| Compound | Space group | Theory | Remark | Average volume per atom [Å³ per atom] | observed |
|---|---|---|---|---|---|
| hcp Ru | P63/mmc | BEEF-vdW | - | 13.9 | volume = 13.57 Å³/atom (diffraction) |
| Cl<sub>4</sub>OW | #79 | vdW-DF3-opt2 | - | 22.8 | volume = 23.94 Å³/atom (diffraction) |
| argyrodite-type Ag<sub>8</sub>S<sub>6</sub>Si | #33 | MS2 | it relaxed far from the starting structure | 19.4 | volume = 19.59 Å³/atom (diffraction) |
| tetragonal BaO<sub>4</sub>W | - | BEEF-vdW | - | 17.7 | - |
| InP<sub>2</sub>Se<sub>6</sub>Tl | #2 | HSE06 hybrid DFT | it relaxed far from the starting structure | 30.3 | volume = 26.06 Å³/atom (175 K, diffraction) |
| zinc-blende InAs | F-43m | vdW-DF3-opt2 | - | 28.9 | volume = 27.79 Å³/atom (diffraction) |
| kamiokite (Fe<sub>2</sub>Mo<sub>3</sub>O<sub>8</sub>) | - | vdW-DF3-opt2 | - | 10.9 | volume = 11.16 Å³/atom (diffraction) |
| cubic perovskite KO<sub>3</sub>Ta | - | PBE0 | - | 12.7 | volume = 12.69 Å³/atom (298 K, diffraction) |